DFT (PBE) predicts that Ca2MnNbO6 (space group P4/mmm) (remark: doubtful) has an electron spin polarization in an energy window around EF of -16.37 %. SevenNet-0 (machine-learned potential) gives SrAl2PbO6 (space group R32) (remark: without LO-TO splitting) a highest Γ-point phonon frequency of 687 cm⁻¹. DFT-LDA gives ZnCd2 (space group I4/mcm) a calculated VBM–CBM gap of 0.00 eV. Experimentally, CuAl2 (θ, I4/mcm) has a formation enthalpy of -40.2 kJ/mol. DFT-LDA gives fluorite-type CuAl2 (space group Fm-3m) (remark: doubtful: it includes the strain energy of another functional's geometry) an E_form of -0.21 eV/atom. r2SCAN meta-GGA gives Sr2OCl2 (space group Cmmm) a calculated minimum direct energy gap of 4.228 eV. DFT (PBE) predicts that Al4Te3 (space group R-3m) has an electronic density of states near the Fermi level (within about 0.2 eV) of 0.402 states/eV per atom. DFT (PBE) predicts that Fe3Pd (space group C2/m) (on the lattice of MnFe3) has an electronic density of states near the Fermi level (within about 0.4 eV) of 1.377 states/eV per atom and a max. atomic spin moment ms of 1.595 μB. PET-OMat-S (machine-learned potential) gives Co4GeSi3 (space group R3) (+2.25% shear strain between [11-20] and [0001]) a strain energy of 1.753 meV per atom and a shear stress component of 2.215 GPa. Experiment gives GaN (P63mc) a volume of 11.52 Å³/atom (diffraction). MS2 gives zinc-blende GaN (space group F-43m) a volume per atom of 11.1 Å^3/atom. DFT (PBEsol) gives GaIn2Sb3 (space group P3m1) a C44 of 20.41 GPa. PBE0 gives Sn2CSi5 (space group Cmm2) (remark: doubtful: the k-points may have missed a band edge, or a crossing of bands) a calculated minimum direct energy gap of 0.412 eV. MACE-MPA-0 (machine-learned potential) gives PtPdGe2 (space group Pmn21) a lowest zone-centre optic mode frequency (negative when imaginary) of 56.17 cm⁻¹. EAM (force field) gives Re (space group P63/mmc) (+1% uniaxial strain along [0001]) a lowest zone-centre optic mode frequency (negative when imaginary) of 86.72 cm⁻¹. DFT (PBE) predicts that Al4GaAs4Sb (space group R3m) (-2.4% biaxial strain in the (0001) plane) has a strain energy of 12.89 meV per atom and a mean biaxial stress (tension positive) of -3.572 GPa. In experiments on AgMg (Pm-3m), the volume is 18.00 Å³/atom (diffraction). SevenNet-l3i5 (machine-learned potential) gives B2 AgMg (space group Pm-3m) a volume per atom of 18.6 Å^3/atom. DFT (PBEsol) gives Al4InP5 (space group R3m) (-2% uniaxial strain along [0001]) a direction-averaged hole mass mh (harmonic mean) of 0.367 m₀, a strain energy of 3.685 meV per atom and a uniaxial tensile stress (negative in compression) of -2.720 GPa. MEAM (force field) gives rock-salt TiN (space group Fm-3m) (+1% biaxial strain in the (001) plane) a strain energy of 4.035 meV per atom and a mean biaxial stress (tension positive) of 6.630 GPa. DFT (PBEsol) predicts that Al2FeRu (space group P4/mmm) (at 2 GPa) (remark: doubtful) has a net spin moment of 0.21 μB per atom. DFT (PBE) predicts that NiIn2S4 (space group Fd-3m) has an electronic density of states near the Fermi level (within about 0.4 eV) of 0.596 states/eV per atom, an electron spin polarization in an energy window around EF of -53.05 % and a max. atomic spin moment ms of 1.134 μB. PET-MAD-S 1.6 (machine-learned potential) predicts that In4SbAlN6 (space group P3m1) has an E_form of -0.10 eV/atom. PBE+D3(BJ) predicts that WNbS2Se2 (space group P3m1) (+1% biaxial strain in the (0001) plane) has an a of 3.317 Å, a c-axis lattice parameter of 12.30 Å, a density of 7.066 g/cc, a mean NN distance of 2.484 Å, a smallest first-neighbour distance of niobium of 2.450 Å and a longest center-to-vertex distance in the Nb coordination polyhedron of 2.588 Å. MACE-MPA-0 (machine-learned potential) predicts that WHfCN (space group R3m) has an E_form of -0.79 eV/atom. r²SCAN+rVV10 gives zircon-type ThGeO4 (-1% uniaxial strain along [100]) a strain energy of 1.189 meV per atom and a uniaxial tensile stress (negative in compression) of -2.694 GPa. r2SCAN meta-GGA predicts that L21 AlFe2Nb has a B0 of 228 GPa.